- Na2HgO2 in No. 139, +1.2% shear deformation between [100] and [001]: HSE06@PBE computed energy band gap 3.19 eV
- Sn2SSe3 in P-3m1, P-3m1 order with 12% unlike pairs: HSE06@PBE computed energy band gap 1.04 eV
- MgGeO2 in P4mm: r²SCAN computed energy band gap 1.78 eV
- HfZrVN3 in P3m1, -2.4% biaxial strain in the (0001) plane, other dimensions held: GGA-PBEsol (remark: doubtful) computed energy band gap 0.00 eV
- In2Ga2SiO8 in No. 12: PBE0@PBE computed energy band gap 4.30 eV
- α-CsPbI3 in Pm-3m: HSEsol computed energy band gap 1.92 eV
- Chevrel-phase Mo6InSe8, ε_biax = +2% in the (0001) plane, all other strains zero: GGA-PBE computed energy band gap 0.00 eV [experiment: unstrained Mo6InSe8 (Mo6PbS8 type, R-3): band gap = 0 eV (a metal, no gap)]
- sodium metatantalate (NaTaO3) in No. 161: HSE03 computed energy band gap 3.88 eV [experiment: NaTaO3 (perovskite, Pnma): band gap = 4.0 eV (approximate)]
- Pt2Ni2GeSi3 in No. 6, +1.5% strain along [100], no Poisson relaxation: GGA-PBE computed energy band gap 0.00 eV
- ordered Ga0.75In0.25As in No. 8: GGA-PBE computed energy band gap 0.00 eV [experiment: Ga0.75In0.25As (alloy, F-43m): band gap = 1.18 eV (film, strained on GaAs, optical measurement)]
- Ga4TeSe3 in P3m1, +2.25% uniaxial strain along [11-20]: HSE06@PBE (remark: doubtful: the step to a band edge, which was taken from another method's bands, may not hold here) computed energy band gap 0.43 eV
- titanium disulphide (TiS2) in No. 225: GFN1-xTB (tight binding) computed energy band gap 0.00 eV [experiment: TiS2 (C6 (CdI2 type), P-3m1): optical gap = 0.7 eV (298 K, near-stoichiometric, slightly Ti-rich)]
- SnWO5 in No. 107: HSE06@PBE computed energy band gap 3.81 eV
- Au2Ag3Pd3In2 in No. 6, ordered Pm structure with 42% unlike-atom pairs: WC computed energy band gap 0.00 eV
- BaSrZr2O6 in No. 38: HSE (remark: doubtful: the cells may differ in a second way, such as a distortion that only some of them made, so their differences needn't come from the stated change) computed energy band gap 4.80 eV
- BaTaAu4Al4 in No. 99: r²SCAN computed energy band gap 0.00 eV
- Ta2CN in No. 44, ordered Imm2 structure with 62% unlike-atom pairs: GGA-PBE computed energy band gap 0.00 eV
- Mg6Zn2PN in No. 123, at the lattice parameters of Mg6Zn2BN: GGA-PBE computed energy band gap 0.00 eV
- KBe2BO3F2 in No. 155, under 10 GPa: r²SCAN computed energy band gap 8.94 eV [experiment: KBe2BO3F2 (R32) at ambient pressure: optical gap = 8.43 eV (UV absorption edge)]
- yttrium monoiodide (YI) in No. 164: rVV10 computed energy band gap 0.00 eV
- Ru2AsSi in Fm-3m: DFT-LDA computed energy band gap 0.00 eV
- CdSe2O5 in C2/c: PBE+D3(BJ) computed energy band gap 3.04 eV
- barium monogermanide (BaGe) in No. 63, +2% strain along [100], no Poisson relaxation: PBE+D3(BJ) computed energy band gap 0.00 eV
- indium(II) telluride (InTe) in No. 187, under biaxial strain of +0.75% in the (0001) plane: PBE0 computed energy band gap 1.30 eV [experiment: unstrained InTe (I4/mcm): band gap = 0.22 eV (polycrystal, optical absorption)]
- CaMg2Sb2 in No. 164: HSE06@PBE computed energy band gap 1.33 eV
- ordered Sn0.5Ge0.5N in No. 46: HSE06@PBE computed energy band gap 1.12 eV
- Bi3SbSTe5 in No. 1, +1.5% shear deformation between [010] and [100]: PBE+D3 computed energy band gap 0.26 eV
- SiC7 in No. 215, under biaxial strain of +2% in the (001) plane: GW (G₀W₀@PBE) computed energy band gap 3.27 eV
- CuPt-ordered Ga0.5Al0.5As in No. 160: GGA-PBE computed energy band gap 0.68 eV
- t-hafnium(IV) oxide, under 12 GPa: HSE06@PBE computed energy band gap 6.36 eV [experiment: HfO2 (phase not stated) at ambient pressure: band gap = 5.78 eV]
- GeSi11 in No. 8: GW (G₀W₀@PBEsol) computed energy band gap 0.81 eV
- ordered W0.5Mo0.5N in No. 187, under biaxial strain of +2.4% in the (0001) plane: vdW-DF-C09 computed energy band gap 0.00 eV